First-principles data

potassium aluminum gallium telluride K2AlGaTe4 (I-42m) by GGA-PBEsol → bulk modulus 21 GPa
Zn2Ni4ScYSr2 (C222) by OFR2 → theoretical band gap 0.00 eV
Mn-Pd-In compound MnPd2In (Fm-3m), -1.5% biaxial strain in the (001) plane by LDA → density of states within about 0.2 eV of the Fermi level 0.524 states/eV per atom, mean Fermi velocity 6.010 10⁵ m/s, spin polarisation near the Fermi level -28.03 %, largest spin moment on one atom 3.663 μB, energy relative to the unstrained cell 0.766 meV/atom, mean in-plane stress, positive in tension 0.025 GPa [observed: unstrained MnPd2In (cubic, Fm-3m): ordered moment = 4.3 μB (for Mn, 4.2 K)]
Sc2N (I41/amd) by r²SCAN → density of states within about 0.2 eV of the Fermi level 0.936 states/eV per atom
gallium sulfide GaS (Fmm2) by r2SCAN+rVV10 → volume 21.8 Å³ per atom [observed: GaS (P63/mmc): volume = 21.57 Å³/atom (diffraction)]
MgLiVO4 (Cmcm), at 5 GPa by HSE → longest distance from V to its first shell of neighbours 1.728 Å, change in volume -4.295 %
Nb-Ni-Ga compound Nb6NiGa (Pm-3) by LDA → density of states within about 0.2 eV of the Fermi level 1.454 states/eV per atom
barium gallium nitride BaGaN (P4/nmm) by HISS → theoretical band gap 0.00 eV